RhCoNb2B2 (P2_1/m) | r²SCAN | E_f -0.56 eV atom⁻¹
barium hydride iodide (BaHI) (P4/nmm) | r²SCAN | E_f -1.45 eV atom⁻¹
Li2YScO4 (I-4m2) | r²SCAN | E_f -3.17 eV atom⁻¹
Ir3Rh2Si3 (P-3m1), ISPIN = 1 | PBE | E_f -0.62 eV atom⁻¹
S phase (Al2CuMg) | PBE | E_f -0.19 eV atom⁻¹ [expt.: formation enthalpy = -63.22 kJ/mol]
Ir2VGa (I4/mmm) | r²SCAN | E_f -0.55 eV atom⁻¹
AlCuPt2 (Fm-3m) | r²SCAN | E_f -0.70 eV atom⁻¹
TcAl12 (Im-3) | r²SCAN | E_f -0.17 eV atom⁻¹
Cu2SiTe3 (Imm2) | r²SCAN | E_f -0.11 eV atom⁻¹
PtLa4BaSi4 (Cmcm) | r²SCAN | E_f -0.82 eV atom⁻¹
SrBe2WO6 (I41/a) | r²SCAN | E_f -2.74 eV atom⁻¹
Ag3Cu2Os2Y12 (Immm) | r²SCAN | E_f -0.17 eV atom⁻¹